Computed values

Within optB88-vdW, RhIn2 (space group I4/mcm) (remark: doubtful) is found to have a density of states within about 0.2 eV of the Fermi energy of 0.553 states/eV per atom.
Within HSEsol, hexagonal NSc2 (space group P6_3mc, hexagonal) is found to have a density of states within about 0.2 eV of the Fermi energy of 0.532 states/eV per atom.
trigonal Nb4W5 (space group P-3m1, trigonal) was studied in optB88-vdW (remark: doubtful), where its density of states within about 0.2 eV of the Fermi energy equals 0.534 states/eV per atom.
Within BEEF-vdW, hexagonal CN3VW3 (space group P-6m2, hexagonal) is found to have a density of states within about 0.2 eV of the Fermi energy of 0.466 states/eV per atom.
Within r2SCAN, In4PNSb2 (space group Amm2) is found to have a density of states within about 0.2 eV of the Fermi energy of 0.269 states/eV per atom.
Within OFR2, tetragonal BNi2 (space group I4/mcm, tetragonal) is found to have a density of states within about 0.2 eV of the Fermi energy of 0.605 states/eV per atom.
hexagonal close-packed Ti (-1% [0001] uniaxial strain) was studied in r2SCAN, where its density of states within about 0.2 eV of the Fermi energy equals 0.927 states/eV per atom, its mean Fermi velocity ⟨v_F⟩ equals 3.148 10⁵ m/s, its intraband plasma frequency ω_p (isotropic average) equals 3.981 eV, its ab-plane unscreened plasma frequency equals 3.953 eV, its free-carrier plasma energy in the c direction equals 4.036 eV and its mean ρ_0 × λ over crystal directions equals 11.81 10⁻¹⁶ Ω m². Experimentally, unstrained Ti (P63/mmc) has a plasma energy of 2.52 eV (Drude fit by eye to infrared optical constants).
Within rev-vdW-DF2, trigonal C2Nb3 (space group P-3m1, trigonal) is found to have a density of states within about 0.2 eV of the Fermi energy of 0.571 states/eV per atom.
orthorhombic Al5Cu3 (space group Cmm2, orthorhombic) was studied in SOGGA (remark: doubtful), where its density of states within about 0.2 eV of the Fermi energy equals 0.313 states/eV per atom.
Within r²SCAN+SOC, rhombohedral MgPd2Sr (space group R-3m, rhombohedral) is found to have a density of states within about 0.2 eV of the Fermi energy of 0.404 states/eV per atom and a mean Fermi velocity ⟨v_F⟩ of 5.953 10⁵ m/s.
rhombohedral AgAu3Zn4 (space group R-3m, rhombohedral) was studied in r2SCAN, where its density of states within about 0.2 eV of the Fermi energy equals 0.230 states/eV per atom.
Within r²SCAN+rVV10, VCo2Al (space group Fm-3m) is found to have a density of states within about 0.2 eV of the Fermi energy of 0.305 states/eV per atom, a mean Fermi velocity ⟨v_F⟩ of 3.291 10⁵ m/s, a spin polarization near the Fermi level of 98.21 % and a largest atomic spin magnetic moment of 1.109 Bohr magnetons. In the lab, it shows an ordered moment of 0.92 μB (for Co).
tetragonal CoRuY4 (space group I422, tetragonal) was studied in HSE03, where its density of states within about 0.2 eV of the Fermi energy equals 0.939 states/eV per atom.
HfNb2WN4 (space group Pmm2) was studied in HSE06, where its density of states within about 0.2 eV of the Fermi energy equals 0.087 states/eV per atom.
Within HSE06, cubic AuCuMgSc (space group F-43m, cubic) is found to have a density of states within about 0.2 eV of the Fermi energy of 0.481 states/eV per atom and a mean Fermi velocity ⟨v_F⟩ of 7.031 10⁵ m/s.
Within r2SCAN, Sr2AgAl (space group Fm-3m) is found to have a density of states within about 0.2 eV of the Fermi energy of 0.790 states/eV per atom, a mean Fermi velocity ⟨v_F⟩ of 4.728 10⁵ m/s, an intraband plasma frequency ω_p (isotropic average) of 4.216 eV and a mean ρ_0 × λ over crystal directions of 15.41 10⁻¹⁶ Ω m².
hexagonal GeMn3 (space group P6_3/mmc, hexagonal) was studied in r2SCAN, where its density of states within about 0.2 eV of the Fermi energy equals 0.720 states/eV per atom, its spin polarization near the Fermi level equals -28.55 % and its largest atomic spin magnetic moment equals 3.581 Bohr magnetons. As measured, it has an ordered moment of 2.2 μB (hexagonal, breathing kagome, for Mn, 10 K, polarized neutron diffraction).
Within LDA, trigonal CaGe2MgRh2 (space group P-3m1, trigonal) is found to have a density of states within about 0.2 eV of the Fermi energy of 0.541 states/eV per atom.
Within vdW-DF2, tetragonal CuY4Zr (space group P4/mmm, tetragonal) is found to have a density of states within about 0.2 eV of the Fermi energy of 1.328 states/eV per atom.
Within LDA, CdAg (space group P4/nmm) is found to have a density of states within about 0.2 eV of the Fermi energy of 0.246 states/eV per atom and a mean Fermi velocity ⟨v_F⟩ of 12.93 10⁵ m/s.
Ba2CaNbO6 (space group C2/m) was studied in LDA, where its density of states within about 0.2 eV of the Fermi energy equals 1.012 states/eV per atom.
Within r²SCAN-L, tetragonal Mg2Sn2Sr (space group I4/mmm, tetragonal) (-1.2% [110] uniaxial strain) is found to have a density of states within about 0.2 eV of the Fermi energy of 0.319 states/eV per atom, a strain energy E_s of 0.859 meV per atom and a uniaxial stress (+ tensile, − compressive) of -0.553 GPa.
Within r2SCAN, tetragonal BLaRh2Zn2 (space group P4/mmm, tetragonal) is found to have a density of states within about 0.2 eV of the Fermi energy of 0.291 states/eV per atom, an intraband plasma frequency ω_p (isotropic average) of 3.120 eV, an ab-plane unscreened plasma frequency of 2.851 eV, a free-carrier plasma energy in the c direction of 3.597 eV, a mean ρ_0 × λ over crystal directions of 26.87 10⁻¹⁶ Ω m² and a ρ_0λ within the basal plane of 30.75 10⁻¹⁶ Ω m².
monoclinic Ba3IrO6 (space group C2/m, monoclinic) was studied in PBEsol (remark: not the ground state), where its density of states within about 0.2 eV of the Fermi energy equals 0.330 states/eV per atom, its spin polarization near the Fermi level equals 73.18 % and its largest atomic spin magnetic moment equals 1.254 Bohr magnetons.
1T-NbTe2 (space group P-3m1, trigonal) (at p = 2 GPa) was studied in LDA (VWN), where its density of states within about 0.2 eV of the Fermi energy equals 0.671 states/eV per atom and its mean Fermi velocity ⟨v_F⟩ equals 4.392 10⁵ m/s.
monoclinic MoNi2 (space group C2/c, monoclinic) was studied in PBEsol, where its density of states within about 0.2 eV of the Fermi energy equals 0.812 states/eV per atom, its Voigt–Reuss–Hill shear modulus equals 85.90 GPa, its modulus of elasticity (Hill average) equals 231.9 GPa, its intraband plasma frequency ω_p (isotropic average) equals 3.894 eV, its mean ρ_0 × λ over crystal directions equals 10.72 10⁻¹⁶ Ω m² and its Poisson's ratio (Hill) equals 0.350.
tetragonal BiNbTiV (space group I4/mmm, tetragonal) (under biaxial strain of +1% in the (100) plane, other dimensions fixed) was studied in r2SCAN, where its density of states within about 0.2 eV of the Fermi energy equals 0.716 states/eV per atom, its strain energy E_s equals 3.371 meV per atom and its average in-plane normal stress (+ tensile, − compressive) equals 2.947 GPa.
Within r2SCAN, rock salt HgS is found to have a density of states within about 0.2 eV of the Fermi energy of 0.431 states/eV per atom and a mean Fermi velocity ⟨v_F⟩ of 5.233 10⁵ m/s.
monoclinic B4NiW3 (space group Cm, monoclinic) ([100]–[010] shear strain: +5.4%) was studied in MGGAC, where its density of states within about 0.2 eV of the Fermi energy equals 0.332 states/eV per atom.
Within HSE06, orthorhombic Ba2O3Sc (space group Immm, orthorhombic) (+1.5% [001] uniaxial strain, lateral dimensions fixed) is found to have a density of states within about 0.2 eV of the Fermi energy of 0.105 states/eV per atom, a strain energy E_s of 1.957 meV per atom and a uniaxial stress (+ tensile, − compressive) of 2.198 GPa.
Within revTPSS, tetragonal W2Zr3 (space group I4/mmm, tetragonal) (lattice fixed to that of Ta3W2) is found to have a density of states within about 0.2 eV of the Fermi energy of 1.417 states/eV per atom.
orthorhombic AgMgZn (space group Imma, orthorhombic) was studied in mBEEF, where its density of states within about 0.2 eV of the Fermi energy equals 0.250 states/eV per atom.